Calculated properties

Crystal  Space group  Case  Method  Remark  Work function φ [eV]  measured
AuTlP2(11-20) slab  R3m  t_film = 8.1 Å  PBE+D3  -  5.16  -
MoWNb(001) slab  Cmcm  t_film = 4.6 Å  DFT (PBE)  -  4.45  -
FeLiP(100) slab  P4/nmm  t_film = 3.7 Å  r²SCAN+rVV10  doubtful  3.96  -
MoTiN2(10-10) slab  P-3m1  t_film = 7.4 Å  DFT (PBE)  -  4.23  -
PtBaSi3(100) slab  I4mm  t_film = 8.8 Å  DFT (PBEsol)  -  3.72  -
Mo2W5(110) slab  C2/m  t_film = 8.6 Å  vdW-DF-C09  -  4.26  -
B2 AlPt(110) slab  -  t_film = 10.9 Å  optB88-vdW  -  5.02  -
GaAl4P3Sb2  R3m  (11-20) surface, 6.1 Å film  DFT (PBE)  doubtful  5.12  -
NbTaAsP(010) slab  Pc  t_film = 14.5 Å  DFT (PBE)  -  4.15  -
NbBiSe4  -  ultrathin sheet  DFT (PBE)  -  5.47  -
HfTi2CN2(10-10) slab  P-3m1  t_film = 5.4 Å  r2SCAN meta-GGA  -  4.08  -
PtSeTe  -  neutral V_Te (site 1 of 3) in a sheet, periodic cell with 36 atoms  DFT-LDA  -  5.26  -
MoCrCN(11-20) slab  P3m1  t_film = 5.6 Å  vdW-DF-cx  doubtful  4.18  -
rutile-type ruthenia(100) slab  -  t_film = 8.9 Å  AM05  -  5.55  RuO2 (tetragonal, P42/mnm): work function = 5.2 eV
In2Ni(101) slab  I4/mcm  t_film = 6.3 Å  r2SCAN meta-GGA  -  4.32  -
WTaGe2Si2(010) slab  Amm2  t_film = 7.0 Å  r2SCAN meta-GGA  -  4.28  -
InGa2B2P5  I-4m2  (100) surface, 7.2 Å film  PBE+D3(BJ)  -  4.57  -
TiNiGe2  Pmn21  (100) surface, 3.9 Å film  DFT-LDA  -  4.74  -
Sn4Pd(001) slab  Ccce  t_film = 13.1 Å  DFT-LDA  -  4.52  -
phi-AgIn2  I4/mcm  (101) surface, 8.9 Å film  r2SCAN meta-GGA  -  4.06  -
GeC  -  neutral Ge vacancy in a sheet, 32-atom cell  DFT (PBE)  -  4.31  -
Hg2Th(11-20) slab  P63/mmc  t_film = 9.7 Å  DFT (PBEsol)  -  4.17  -
TiSi  -  (010) film, about 8 Å thick, with W for the outermost Ti  r2SCAN meta-GGA  -  4.23  -
fcc gold(110) slab  -  t_film = 10.1 Å  DFT (PBEsol)  -  5.08  work function = 5.28 eV (fcc, (110) 1x2 reconstructed, (110) face, UPS secondary electron cut-off)